Compound; Space group; System; lab value; Theory; Remark; Result
triclinic ordered Zr0.25Ti0.75O2; #1; -; -; PBE; -; "lattice constant a 4.934 Å; lattice constant b 4.952 Å; lattice constant c 5.297 Å"
hexagonal Hf3Sb(0001); #194; t_film = 10.3 Å; -; PBE+rVV10L; -; work function 4.18 eV
defect chalcopyrite Al2CdTe4; #82; point defect Pb_Al (site 2 of 2), 1 in every 10 substituted; -; PBE; -; substitution energy 1.24 eV
WTe2; -; In substituting for W in a sheet, 25% In; -; PBE; -; work function 4.45 eV
rhombohedral CdSiN2(11-20); #160; t_film = 9.4 Å; -; PBE; doubtful: it includes the strain energy of another functional's geometry; surface energy 0.10 J/m2
monoclinic InSc3YN5; #8; point defect Va_Sc (q = 0) (site 3 of 3), 30 atoms/cell; -; PBE; -; "calculated widest gap near the Fermi level 1.083 eV; calculated gap between filled and empty levels 0.000 eV"
monoclinic ordered W0.5Mo0.5Te2; #6; point defect W_Te (q = 0) (site 6 of 8), 24 atoms/cell; -; rVV10; -; "mean outward shift of the defect site's first shell of neighbours -0.156 Å; largest shift of a host atom 0.253 Å"
cubic GaRhLi2(110); #216; t_film = 6.3 Å; -; PBE; -; work function 3.69 eV
orthorhombic InSe(001); #58; t_film = 6.2 Å; InSe (layered, R3m): electron affinity = 4.45 eV (few layers); PBEsol; -; electron affinity 4.68 eV
tetragonal Ti2LaNaO6; #121; point defect Nb_Ti, 25% Nb doping; -; PBE0; doubtful: the moment doesn't fit the electron count, so bands are partly filled on this k-mesh; "calculated gap between filled and empty levels 0.000 eV; net spin moment of the cell 0.501 μB; largest spin moment on one atom 0.194 μB"
orthorhombic CdAs(001); #61; t_film = 12.2 Å; -; PBE+D3(BJ); doubtful: it includes the strain energy of another functional's geometry; surface energy 0.59 J/m2
monoclinic WZnO4(001); -; t_film = 7.5 Å; -; PBEsol; doubtful: it includes the strain energy of another functional's geometry; surface energy 1.32 J/m2
trigonal ordered Ga0.5Al0.5P0.5Sb0.5(11-20); #156; t_film = 8.3 Å; -; PET-OMAD-S (machine-learned potential); -; surface energy 0.48 J/m2
monoclinic ordered Sn0.25Si0.75O2; #5; point defect Si_i (q = 0), 24 atoms/cell; -; PBEsol; -; largest shift of a host atom 1.431 Å
Ta3Nb3CN5; P4mm; Se substituting for N (site 4 of 5), 20% Se; -; r2SCAN; -; density of states within about 0.4 eV of the Fermi level 0.392 states/eV per atom
rhombohedral ordered Sn0.2Ge0.2Si0.6; #160; point defect Va_Si (q = 0) (site 1 of 6), 30 atoms/cell; -; PBEsol; -; "mean outward shift of the defect site's first shell of neighbours -0.520 Å; largest shift of a host atom 1.610 Å"
hexagonal WSiC2(10-10); #186; t_film = 13.4 Å; -; PBE; -; density of states within about 0.2 eV of the Fermi level 0.437 states/eV per atom
ZnLi; -; (111) film, with a thickness of about 14 Å; -; PBE; -; "lattice constant a 4.362 Å; mean distance to the nearest neighbour 2.629 Å; height between the outermost atoms 13.46 Å"
rock-salt ScN; Fm-3m; (001) surface, 4.5 Å film; -; r2SCAN; doubtful: it includes the strain energy of another functional's geometry; surface energy 1.36 J/m2
tetragonal InSc2YN4(100); #119; t_film = 4.6 Å; -; r2SCAN; -; electron affinity 2.36 eV
trigonal Zn3SSeTe(11-20); #156; t_film = 8.2 Å; -; PBE; -; surface energy 0.21 J/m2
orthorhombic Sn4Pt; #68; -; -; PBE; doubtful: it includes the strain energy of another functional's geometry; formation energy -0.26 eV/atom
rhombohedral Au5Sb; #155; point defect Cd_Sb, 1 in every 4 substituted; -; PBEsol; -; density of states within about 0.4 eV of the Fermi level 0.296 states/eV per atom
PbSnS2; R-3m; neutral Sn vacancy, 28-atom cell; -; PBE; -; "mean outward shift of the defect site's first shell of neighbours 0.162 Å; largest shift of a host atom 0.202 Å"
rhombohedral ordered BiTe0.5Se0.5(11-20); #166; t_film = 4.7 Å; -; PBEsol; -; surface energy 0.40 J/m2
rhombohedral CuAl; #166; point defect Ir_Al, 1 in every 16 substituted; -; PBE; -; "lattice constant a 2.746 Å; lattice constant c 12.55 Å; mean distance from the doped site to its 12 nearest neighbours 2.675 Å; change in volume per atom -1.175 %"
rock-salt LaTe(001); -; t_film = 9.7 Å; -; PBE; -; work function 2.68 eV
hexagonal MoSeTe; #186; sheet, layer count 1; -; PBE; doubtful: it includes the strain energy of another functional's geometry; formation energy -0.46 eV/atom
monoclinic TiGe2O6(001); #5; t_film = 5.8 Å; -; r2SCAN+rVV10; -; ionization energy 7.49 eV
Al4P2S3; -; (11-20) film, roughly 8 angstroms thick, using the ordered phase's crystallographic axes, outermost sulfur atoms replaced by oxygen; -; PBE; -; work function 4.79 eV
cubic ordered Ta0.75Nb0.25; #225; point defect Ta_Nb (q = 0), Nb-rich limit, 32-atom supercell; -; LDA; doubtful: it includes the strain energy of another functional's geometry; formation energy -0.03 eV
monoclinic ScYCl2; #10; sheet, layer count 1; -; PBE+D3(BJ); -; calculated band gap 0.00 eV